Computed values

crystal	space group	case	expt.	method	remark	result
monoclinic Br6 Cu1 Pb1 Rb2	C2/c, monoclinic	-	-	r2SCAN+rVV10	the magnetic order is undecided	site magnetic moment (max.) 0.50 μ_B; saturation magnetization 0.00 T; energetic preference for ferromagnetism over the lowest-lying alternative ordering -1 meV per magnetic atom
rhombohedral Ag3 Lu1 Te3	R-3c, rhombohedral	-	-	r2SCAN+rVV10	-	mean atomic volume 26.6 A^3/atom
GeNCl	Pca21	-	-	rev-vdW-DF2	-	ΔH_f -0.51 eV atom⁻¹
orthorhombic Ta3N5	-	-	density = 9.85 g/cm³	r²SCAN	-	mass density 9.95 g/cm³; energy relative to the most stable decomposition products -114 meV/atom; atomisation energy per atom 7.25 eV atom⁻¹
monoclinic Cu2 F7 Li2	Cc, monoclinic	double counting: following, kelvin: 600	-	PBEsol+DMFT at 600 K, paramagnetic	-	maximum persistent local magnetic moment along one axis in the paramagnetic state (DMFT) 1.8 μ_B; maximum instantaneous local moment along a single axis (DMFT) 1.88 μ_B
monoclinic Ba1 Fe2 O6 Y1	Pc, monoclinic	-	-	r²SCAN	-	magnetic moment 0.40 μB per atom
CoAl3O6	R3	-	-	r2SCAN+U	-	theoretical electronic band gap 3.03 eV
monoclinic Ge2 Mn5 Na2 O10	C2, monoclinic	-	-	r2SCAN+U	-	stabilisation energy of non-collinear magnetic order with respect to the lowest-energy collinear order 3.0 meV per magnetic atom; energy lowering due to spin noncollinearity with the structure frozen 2.5 meV per magnetic atom; energy lowering from the most stable planar or collinear to a non-coplanar spin structure 0.0 meV per magnetic atom; energy gain of the lowest magnetic state found (collinear or noncollinear) over the trial's own order 3.0 meV per magnetic atom; spin-spin angle θ_ij of the nearest noncollinear pair 137 deg; net magnetisation per magnetic atom with non-collinear spins allowed 0.56 μ_B
hexagonal Ac1 F4 K1	P-6, hexagonal	-	-	r²SCAN	-	ΔH_f -4.05 eV atom⁻¹
AlSbO4	I41md	-	-	GGA-PBE	-	theoretical smallest direct band-gap energy E_g,dir 1.28 eV
orthorhombic Co1 Fe1 O5 V1	Pnma, orthorhombic	-	-	r2SCAN+U	-	site magnetic moment (max.) 3.85 μ_B; saturation magnetization 0.00 T; energetic preference for ferromagnetism over the lowest-lying alternative ordering -73 meV per magnetic atom
hexagonal Cs2 O6 S2	P6_3mc, hexagonal	-	-	r²SCAN	-	magnetic moment 0.00 μB per atom
MgP4	P21/c	-	-	r2SCANh	-	ΔH_f -0.41 eV atom⁻¹
cubic ordered Cs0.5K0.5MnN2	F-43m, cubic	-	-	r²SCAN	-	magnetic moment 0.00 μB per atom
orthorhombic Mg1 P2 Sr2	Ibam, orthorhombic	-	-	HSE	-	theoretical smallest direct band-gap energy E_g,dir 1.98 eV; mass density 3.27 g/cm³
RbPbSb	Imm2	-	-	r2SCAN+rVV10	without LO-TO splitting	highest-frequency Γ mode without LO–TO splitting 162 1/cm
Ta4SiO12	I-4	-	-	r²SCAN	-	mass density 7.24 g/cm³; energy relative to the most stable decomposition products -1 meV/atom; atomisation energy per atom 7.23 eV atom⁻¹
cubic CuTi2S4	-	-	volume = 17.89 Å³/atom (293 K, diffraction)	r²SCAN	-	mean atomic volume 17.8 A^3/atom
orthorhombic As1 Be2 Ca1 P1	Pnma, orthorhombic	-	-	HSE	-	theoretical electronic band gap 1.14 eV
orthorhombic C3 Ta1 Zr2	Immm, orthorhombic	-	-	GGA-PBE	-	magnetic moment 0.00 μB per atom
K2Tl3Mo2I11	C2/m	-	-	r2SCAN+U	-	mean atomic volume 46.1 A^3/atom
monoclinic Be1 K2 S2	P2_1/c, monoclinic	-	-	HSE	-	theoretical smallest direct band-gap energy E_g,dir 4.23 eV
tetragonal Br4 Cs2 I2 Pd1	I4/mmm, tetragonal	compare: structure	volume = 36.38 Å³/atom (diffraction)	GGA-PBEsol	-	volume calculated with the PBEsol functional 34.46 A^3/atom; PBEsol formation enthalpy ΔH_f at 0 K -0.956 eV atom⁻¹
monoclinic Mn1 O6 Pa2	C2/c, monoclinic	-	-	r2SCAN+U	-	mass density 8.95 g/cm³